Computed values

formula & symmetry & case & theory & remark & result & lab value \\
\hline
Co2NiSn & P4/mmm & - & LDA & - & total magnetic moment per atom 0.50 μ_B/atom & - \\
MnNiAg6 & I4/mmm & at 12 GPa & PBEsol & - & a 5.475 Å; lattice constant c 7.723 Å; ρ 10.91 g cm⁻³; mean distance to the closest neighbouring atom 2.734 Å; mean distance d$_{avg}$ of the 12 nearest atoms from the Ag site 2.735 Å & - \\
TaTi & P4/nmm & +3% biaxial (100) strain at constant perpendicular cell length & SevenNet-l3i5 (machine-learned potential) & - & strain energy per atom 26.68 meV atom⁻¹; direction-averaged in-plane stress σ$_{ip}$ (positive for tension) 7.443 GPa & - \\
Ag$_{2}$Ni & P$\bar{3}$m1 & - & PBEsol & without LO-TO splitting & highest phonon wavenumber at q = 0 (without LO–TO splitting) 229 cm⁻¹ & - \\
C$_{12}$F$_{8}$N$_{4}$S$_{2}$ & C2/m & - & r2SCAN+D3(BJ) & - & directionally averaged hole effective mass (harmonic mean) 1.455 m₀ & - \\
C$_{16}$H$_{8}$F$_{2}$N$_{2}$O$_{2}$ & P2$_{1}$/c & - & r2SCAN+D3(BJ) & - & ΔE$_{f}$ -0.29 eV per atom & - \\
LaNi & Cmcm & (001) plane strained biaxially by +2% & v2-sregTM & - & theoretical band-gap energy 0.00 eV & unstrained LaNi (Cmcm): band gap 0 eV (a metal, no gap) \\
WMo$_{2}$VSe$_{8}$ & P3m1 & - & LDA & - & theoretical band-gap energy 0.00 eV & - \\
C6H12N3OP & R3m & at 4 GPa & HSE06+D3 & - & relative volume variation -14.00 % & - \\
Zn$_{4}$InAlO$_{7}$ & P6$_{3}$/mmc & -1.6% [1$\bar{1}$00] uniaxial strain & r²SCAN & - & strain energy per atom 1.380 meV atom⁻¹; axial stress under uniaxial loading (tensile positive) -2.390 GPa & - \\
Na$_{2}$ZnGeTe$_{4}$ & I$\bar{4}$ & lattice parameters set to Na$_{2}$ZnSnTe$_{4}$ values & B3LYP & - & theoretical band-gap energy 2.23 eV & - \\
Hf$_{3}$TaAu$_{8}$ & Immm & - & SevenNet-0 (machine-learned potential) & - & bulk modulus B$_{0}$ 171 GPa & - \\
RuPt & Pm$\bar{3}$m & lattice parameters set to RuAl values & r²SCAN & doubtful & elastic stiffness c11 324.8 GPa & - \\
Ag$_{2}$HfSeO$_{6}$ & Fm$\bar{3}$m & - & HSE06 & - & mean distance to the closest neighbouring atom 1.996 Å; a 7.675 Å; mean distance d$_{avg}$ of the 6 nearest atoms from the Se site 1.781 Å & - \\
Cu$_{2}$HgSiSSe$_{3}$ & Cm & - & PET-MAD-S 1.6 (machine-learned potential) & - & softest optical mode frequency at q = 0 (negative if unstable) 35.79 cm⁻¹ & - \\
Au4In & I4/m & - & PET-OMAD-S (machine-learned potential) & - & ΔE$_{f}$ -0.11 eV per atom & - \\
AlIn$_{2}$Sb$_{3}$ & Imm2 & +2% [100] uniaxial strain & CHGNet 0.3.0 (machine-learned potential) & doubtful: it relaxed to a cell whose proportions differ from the given one's by over 8% & strain energy per atom 0.939 meV atom⁻¹; axial stress under uniaxial loading (tensile positive) 0.550 GPa & - \\
ZrTi3Si3Ge & Pm & +1.8% shear strain between [100] and [010] & HSEsol & - & near-Fermi-level density of states (DOS, window half-width ≈ 0.2 eV) 0.250 states/eV per atom & - \\
Mg$_{2}$ZnAl & Pm & - & PBEsol & - & V/N 18.5 Å³/atom & - \\
SrIn$_{3}$ & Pm$\bar{3}$m & - & r²SCAN & without LO-TO splitting & highest phonon wavenumber at q = 0 (without LO–TO splitting) 140 cm⁻¹ & - \\
ZnHg2S3 & Cc & - & Stillinger-Weber (force field) & - & bulk modulus B$_{0}$ 71 GPa & - \\
FeCo2Pt4Ni & P2/m & -0.5% biaxial strain in the (100) plane & N12 & - & theoretical band-gap energy 0.00 eV & - \\
YC & F$\bar{4}$3m & - & RPA@r2SCAN & - & energy difference ΔE with respect to the Cmcm phase 438.9 meV atom⁻¹ & - \\
Sb$_{2}$O$_{3}$ & Pccn & -0.75% [001] uniaxial strain & revTPSS & - & theoretical band-gap energy 1.90 eV & unstrained Sb2O3 (orthorhombic, Pccn): optical gap 3.3 eV \\
TiPt$_{4}$Cu & F$\bar{4}$3m & lattice parameters set to TiCo$_{4}$Cu values & MACE-MPA-0 (machine-learned potential) & - & shear modulus (VRH average) 198.5 GPa; aggregate Young's modulus Y (VRH) 550.5 GPa; elastic stiffness c11 969.0 GPa; elastic stiffness c12 728.9 GPa; elastic stiffness c44 278.0 GPa; ν$_{VRH}$ 0.387 & - \\
SnBr2O3S2 & P3121 & - & rev-vdW-DF2 & - & V/N 21.8 Å³/atom & - \\
Cu3CS4 & I-42m & - & HSE06 & - & near-Fermi-level density of states (DOS, window half-width ≈ 0.2 eV) 0.563 states/eV per atom & - \\
PdFe8Pt & Cmmm & - & PBEsol+DMFT & - & largest lasting magnetic moment of any d shell in the paramagnetic regime 2.252 μ_B; largest instantaneous d-electron local moment 2.603 μ_B & - \\
C2N4O4S3 & C2/c & - & r2SCAN+D3(BJ) & - & a 13.78 Å; lattice parameter b 8.436 Å; lattice constant c 8.398 Å; ρ 2.057 g cm⁻³; mean distance to the closest neighbouring atom 1.378 Å; ∠(a, c) of the conventional cell 127.4 degrees & b = 8.436 Å (single crystal, 293 K, single-crystal X-ray diffraction, on the paper's own axes) \\
NiCu$_{2}$ & Cmcm & - & MACE-MPA-0 (machine-learned potential) & - & bulk modulus B$_{0}$ 147 GPa & - \\
Ru$_{2}$CoPt$_{4}$Ti & P4/mmm & - & PET-OMat-S (machine-learned potential) & not the ground state & ΔE$_{f}$ -0.32 eV per atom & - \\
GeSi$_{5}$N$_{8}$ & F$\bar{4}$3m & - & AM05 & - & average electron effective mass 0.41 m₀ & - \\